Zn4S3Se [P3m1], +2% uniaxial strain along [0001]; GLLB-SC; hole conductivity effective mass (directional harmonic mean) 0.425 m0
PtCu3Sn4 [P2/m]; PBE; V/N 19.8 Å³ per atom
ordered AlAs$_{0.5}$Sb$_{0.5}$ [P$\bar{4}$m2, no. 115]; PBE; average electron effective mass 0.11 m0
NaLaHf$_{2}$O$_{6}$ [Amm2, no. 38]; PBE; length of lattice vector a 8.278 Å; b lattice parameter 5.768 Å; unit cell dimension c 5.835 Å; D$_{calc}$ 7.330 g/cc; mean nearest-neighbor separation 2.141 Å; shortest bond length from Na to its first coordination sphere 2.507 Å
BaSrHfZrO6 [F-43m]; r2SCAN; enthalpy of formation -3.68 eV atom⁻¹
SrCaF4 [P4/nmm]; GW (G₀W₀@PBE); calculated band gap 10.35 eV
B2 NiSi; vdW-DF2; N(E) within ~0.2 eV of E$_{F}$ 0.420 states/eV per atom; mean magnitude of the group velocity on the Fermi surface 6.366 10⁵ m/s; energy difference ΔE with respect to the P213 phase 124.9 meV atom⁻¹
Na3As-type K$_{3}$Sb; PET-OMat-S (machine-learned potential); V/N 44.2 Å³ per atom [lab value: volume = 42.02 Å³/atom (diffraction)]